We ran HSE06@PBE on C incorporated on the N sublattice (site 3 of 8) in Al3N4Y [Cm] (6.25% C) and found that its theoretical gap between filled and empty levels is 1.612 eV, its net spin moment of the cell is 1 μB and its largest spin moment on one atom is 0.207 μB. In the lab, O2Sn (rutile, P42/mnm) shows a formation enthalpy of -138.8 kcal/mol. We ran MACE-MPA-0 (machine-learned potential) on O2Sn [R32] and found that its energy of formation is -1.4 eV per atom. When Mo3Se8Ta [Cm] is calculated with r2SCAN+SOC, the density of states within about 0.4 eV of the Fermi level is 0.304 states/eV per atom. When a neutral vacancy on the S sublattice (site 4 of 5) in Mo2S5Se3W2 [P3m1] (36-atom cell, from the pure elements) is calculated with PET-OMat-S+D3(BJ) (machine-learned potential), the defect formation energy is 3.8 eV. When As incorporated on the S sublattice in Ag2BaS2 [C2/m] (under -3% of biaxial strain in the (10-10) plane, 12.5% As) is calculated with DFT-PBEsol, the theoretical widest gap near the Fermi level is 0.533 eV and the theoretical gap between filled and empty levels is 0.000 eV. When an isolated sheet of rhombohedral Cl3Cr [R-3] (2 layers) is calculated with rVV10, the ionization potential is 6.8 eV. When ordered Hf0.5Ti0.5Ge [Amm2] is calculated with DFT-PBE, the energy of formation is -0.5 eV per atom. We ran DFT (r2SCAN) on the (001) surface of VW2Si6 [Immm] (19.0 Å film) and found that its work function is 4.9 eV. We ran DFT (r2SCAN) on a neutral W-on-Hf antisite in HfTiW4 [F-43m] (24-atom cell, from the pure elements) (remark: doubtful: it includes the strain energy of another functional's geometry) and found that its defect formation energy is 1.9 eV. When RuW [Amm2] is calculated with DFT-PBE, the volume is 15 Å³ per atom. When an isolated sheet of Br3F3Sc2 [R3] (1 layer) is calculated with PBE0+D3(BJ) (remark: doubtful), the electron affinity is 2.0 eV. When Cs2LiSbI4Br2 [Pm] is calculated with PET-OMat-S (machine-learned potential), the volume is 45 Å³ per atom. We ran DFT-PBE on CoNi3Si4 [Pm] and found that its density of states within about 0.4 eV of the Fermi level is 0.291 states/eV per atom. When a neutral Ti self-interstitial in PtSi4Ti3 [Pm] (32-atom cell, from the pure elements) is calculated with SevenNet-l3i5 (machine-learned potential), the defect formation energy is 1.7 eV. When B incorporated on the C sublattice in C2CaO6Zn [R-3] (1 in 8) is calculated with DFT (r2SCAN) (remark: doubtful), the substitution energy is -0.7 eV. Measurements on GeSe (Pnma) find a work function of 5.27 eV (photoemission). When an isolated sheet of rhombohedral GeSe (3 layers) is calculated with DFT (LDA) (remark: doubtful), the work function is 5.1 eV. When the (110) half-Heusler InLiSn surface (4.7 Å film) is calculated with DFT-PBE (remark: doubtful: it includes the strain energy of another functional's geometry), the surface energy is 0.5 J/m². We ran DFT (r2SCAN) on a neutral N self-interstitial in AlIn2N4Sc [C2/m] (32-atom cell, from the pure elements) (remark: doubtful: it includes the strain energy of another functional's geometry) and found that its defect formation energy is 2.6 eV. We ran DFT (r2SCAN) on As substituting for Ge in SnGe [I-4m2] (under +1.5% of biaxial strain in the (001) plane, 25% As) and found that its density of states within about 0.4 eV of the Fermi level is 0.315 states/eV per atom. We ran DFT (LDA) on the (010) surface of CoNiAlAs [Pmc21] (17.1 Å film) and found that its work function is 4.8 eV. We ran DFT (LDA) on a film with its surfaces parallel to the (001) planes of SSc (about 8 Å thick, with Y for the outermost Sc) and found that its work function is 2.6 eV. When the (11-20) surface of PbSnSe2 [R-3m] (8.7 Å film) is calculated with DFT (r2SCAN), the surface energy is 0.2 J/m². We ran B3LYP on Ag4O8SSe [F222] (remark: doubtful: it includes the strain energy of another functional's geometry) and found that its energy of mixing from Ag2SO4 and Ag2SeO4 in the Fddd structure is 2.215 meV/atom. We ran DFT-PBE on the (010) O4SnTi surface [Cmmm] (10.1 Å film) and found that its electron affinity is 5.6 eV.